Calculated properties

With r2SCAN+rVV10, we obtain for the (1 0 0) surface of Ta₂Co (I4/mcm) (6.1-Å-thick slab) a WF of 3.6 eV. With HSE, we obtain for an Ag_{Ti} center (13-fold site) in ZrTi₄Ir (C2/m) (1/24 substitution) a substitution energy E_sub of 0.8 eV. With GAM, we obtain for Al₉Ni₄Pt₂ (R3) an E_form of -0.4 eV/atom. With TM, we obtain for a Va_{Hf}⁰ center (site 2 of 2) in Hf₄NbC₅ (C2/m) (30-site supercell, all Δμ = 0 relative to the elemental phases) (remark: doubtful: it includes the strain energy of another functional's geometry) a formation energy E_f of 8.8 eV. Calculations on Cd substituting for Al (site 3 of 3) in Sr2Au3AgAl4 (C222) (1 in 12) with HSE yield a substitution energy E_sub of 0.4 eV. Calculations on a neutral Pt vacancy (site 3 of 3) in Pt5In (C2/m) (36-atom cell, In-rich) with HSE (remark: doubtful: it includes the strain energy of another functional's geometry) yield a formation energy E_f of 0.2 eV. With PBEsol+SOC, we obtain for MgAg2Zn (Fm-3m) a D(E) averaged from about 0.4 eV below to about 0.4 eV above EF of 0.273 states/eV per atom. Calculations on the (0 1 0) surface of SrPtZn (Pnma) (6.7-Å-thick slab) with HSE (remark: doubtful: it includes the strain energy of another functional's geometry) yield a surface energy σ of 0.8 J/m2. With r²SCAN, we obtain for Cs₄PtO₄ (C2/m) a volume of 24 Å^3/atom. Calculations on the (1 1 0) surface of TaNi₄Al₅ (P4/mmm) (4.0-Å-thick slab) with HSE (remark: doubtful: it includes the strain energy of another functional's geometry) yield a surface energy σ of 1.9 J/m2. With r²SCAN, we obtain for Ta₂PtAl₃ (P6₃/mmc) a volume of 15 Å^3/atom. With GGA-PBEsol, we obtain for ordered In₀.₅Ga₀.₅As₀.₂₅Sb₀.₇₅ (P3m1) a compression modulus of 48 GPa. Calculations on a neutral Zr vacancy (next to 4 Ag and 8 Zr) in HfZr4Ag (P4/mmm) (24-atom cell, from the pure elements) with MACE-MPA-0 (machine-learned potential) yield a formation energy E_f of 2.1 eV. Calculations on Cs2KRbTe4Se2 (Cm) with optPBE-vdW yield an electron effective mass of 0.45 m_e. Calculations on V7Sn (I4/mmm) with MACE-MPA-0 (machine-learned potential) yield an E_form of 0.0 eV/atom. Calculations on Fe substituting for Mo (site 1 of 2) in NbMo5Ir2 (P-4m2) (1 in 20) with r²SCAN yield a lattice parameter a of 4.984 Å, a lattice parameter c of 4.998 Å, a mean dopant-site bond length (CN = 14) of 2.875 Å and a ΔV/V (per-atom volumes) of -0.523 %. Calculations on Sn substituting for Al in CoPtNi2Al4 (I4/mmm) (1 in 16) with HISS yield a D(E) averaged from about 0.4 eV below to about 0.4 eV above EF of 0.152 states/eV per atom, a spin polarisation near the Fermi level of 20.89 %, a net spin magnetisation per cell of 8.628 μB and a highest spin magnetic moment among all atomic sites of 1.692 μB. With MS-B86bl, we obtain for AuPb₃ (I-42m) a D(E) averaged from about 0.4 eV below to about 0.4 eV above EF of 0.459 states/eV per atom. With r²SCAN, we obtain for an In_{Nb} center in Cs₂RbNbOF₅ (I4mm) (1/4 substitution) (remark: doubtful: a missing or small moment may come from starting with too little spin, or none) a substitution energy E_sub of 1.1 eV. Calculations on a Br_{Cl} center (site 2 of 2) in Rb₄AuICl₂ (P2/m) (1/8 substitution) with SevenNet-l3i5 (machine-learned potential) yield a substitution energy E_sub of 0.2 eV. With HSE, we obtain for the (10-10) surface of FeCo₄Pt (P6/mmm) (13.8-Å-thick slab) (remark: doubtful: the cells may be in different spin or electronic states, so their differences needn't come from the stated change) a WF of 4.2 eV. With GGA-PBEsol, we obtain for Al₅NP₃As (Imm2) an aggregate compressional wave velocity VP of 7.464 km/s, an isotropic aggregate VS of 4.116 km/s and a θD^el of 518.2 K. Calculations on the (11-20) surface of ordered Ga₀.₅Al₁.₅NP (P3m1) (8.7-Å-thick slab) with r²SCAN yield an ionization potential (IP) of 5.3 eV. With DFT-LDA, we obtain for the (11-20) surface of ScSH (P-6m2) (8.7-Å-thick slab) an ionization potential (IP) of 5.3 eV. Calculations on the (1 0 1) surface of Ta₄PtNi (P4/mcc) (5.9-Å-thick slab) with r2SCAN+rVV10 yield a surface energy σ of 3.1 J/m2. With r2SCAN+rVV10, we obtain for a Pd_{Ni} center (next to 4 Co and 8 Ni) in CoNi₆Cu (P4/mmm) (1/24 substitution) a substitution energy E_sub of 0.4 eV. With HSE, we obtain for InSnBi (F-43m) (remark: doubtful) a D(E) averaged from about 0.4 eV below to about 0.4 eV above EF of 0.212 states/eV per atom. With r²SCAN, we obtain for K substituting for Rb (next to 2 Br and 4 Cl) in Rb4Cl3Br (I4/mmm) (1 in 16) a lattice parameter a of 6.682 Å, a lattice parameter c of 13.35 Å, a mean dopant-site bond length (CN = 6) of 3.274 Å and a ΔV/V (per-atom volumes) of -0.847 %. Calculations on a Zn_{Au}⁰ center (14-fold site) in ordered Mg₁.₅Zn₀.₅ScAu (P-4m2) (32 atoms/cell) with HSE12s yield a D(E) averaged from about 0.4 eV below to about 0.4 eV above EF of 0.387 states/eV per atom. With PET-OMat-S+D3(BJ) (machine-learned potential), we obtain for SrVO₃ (P2₁/m) a volume of 15 Å^3/atom. In experiments on SrVO3 (Pm-3m), the volume is 11.32 Å³/atom (diffraction). With MACE-MPA-0 (machine-learned potential), we obtain for Bi substituting for V in VSi2 (P3212) (1 in 9) a substitution energy E_sub of 6.5 eV. With r2SCAN+rVV10, we obtain for cubic Laves phase LaIr₂ a D(E) averaged from about 0.4 eV below to about 0.4 eV above EF of 0.656 states/eV per atom.